Calculated properties

Task: estimate the DFT-HSE06 result for a (010) film of Ba3In2Bi4 (about 7 Å thick (on the ordered crystal's own axes), with Ga for the outermost In).
Answer: conduction band minimum below the vacuum level 2.92 eV

Task: estimate the DFT-PBEsol result for a (010) slab of BiLaO$_2$Se [P2$_1$/m, monoclinic] (thickness t = 6.1 Å).
Answer: calculated lowest direct band-gap energy E$_{dir}$ 1.950 eV

Task: estimate the DFT-r2SCAN result for In$_2$ZnS$_4$ [P$\bar{4}$2m, tetragonal].
Answer: formation energy -0.84 eV/atom

Task: estimate the r2SCAN+rVV10 result for Al$_2$PtSr [R$\bar{3}$m, rhombohedral].
Answer: D(E) averaged from about 0.4 eV below to about 0.4 eV above E$_F$ 0.580 states/eV per atom

Task: estimate the DFT-r2SCAN result for Hg$_3$STe$_2$ [C2, monoclinic].
Answer: formation energy -0.18 eV/atom

Q: What does HISS give for a 2D sheet of MoW$_2$Ta$_2$S$_{10}$ [Cm, monoclinic] (1 layer thick)?
A: The conduction band minimum below the vacuum level is 5.69 eV.

Q: What does DFT-r2SCAN give for a (100) slab of Al$_8$Rh [I4/mmm, tetragonal] (thickness t = 4.2 Å)?
A: The surface energy is 1.17 J/m2.

Task: estimate the WC result for a neutral Bi vacancy ($\mathrm{V_{Bi}}$) (site 2 of 2) in Bi$_2$Ag$_2$RbCs$_3$ [Pm, monoclinic] (vs. pure elements, 32 atoms/cell) (remark: doubtful: it includes the strain energy of another functional's geometry).
Answer: energy of formation 2.72 eV

Q: What does DFT-r2SCAN give for Ba4Ca4Zn3Cd [Cm]?
A: The mean nearest-neighbour (NN) distance of zinc for a coordination number of 2 is 2.692 angstrom and the mean nearest-neighbour (NN) distance of cadmium for a coordination number of 2 is 2.839 angstrom.

Q: What does DFT-HSE06 give for a neutral In vacancy ($\mathrm{V_{In}}$) in NiInGe [F$\bar{4}$3m, cubic] (calculated in a cell of 24 atoms)?
A: The D(E) averaged from about 0.4 eV below to about 0.4 eV above E$_F$ is 0.369 states/eV per atom.

Q: What does DFT-HSE06 give for Pd substituting for Nb in Nb [Im-3m] (1 in 32) (remark: doubtful: it includes the strain energy of another functional's geometry)?
A: The energy of substitution is -0.91 eV.

Task: estimate the DFT-r2SCAN result for CdZn$_3$Mg$_4$S$_8$ [P1, triclinic].
Answer: average volume per atom 21.8 Å3/atom

Task: estimate the DFT-r2SCAN result for a (0001) slab of Pd$_2$Se$_3$ [R$\bar{3}$c, rhombohedral] (thickness t = 8.2 Å).
Answer: D(E) averaged from about 0.4 eV below to about 0.4 eV above E$_F$ 0.728 states/eV per atom

Q: What does DFT-r2SCAN give for Bi3As5Te6 [Pm]?
A: The average volume per atom is 30.5 Å3/atom.

Q: What does DFT-HSE06 give for a (10$\bar{1}$0) slab of FeTaGe [P$\bar{6}$2m, hexagonal] (thickness t = 21.4 Å) (remark: doubtful: it includes the strain energy of another functional's geometry)?
A: The surface energy is -1.28 J/m2.

Experiment gives V2O5 (Pmmn) a volume of 12.65 Å³/atom (diffraction).
Task: estimate the HSE06+D3 result for alpha-V$_2$O$_5$ [Pmmn, orthorhombic].
Answer: average volume per atom 13.0 Å3/atom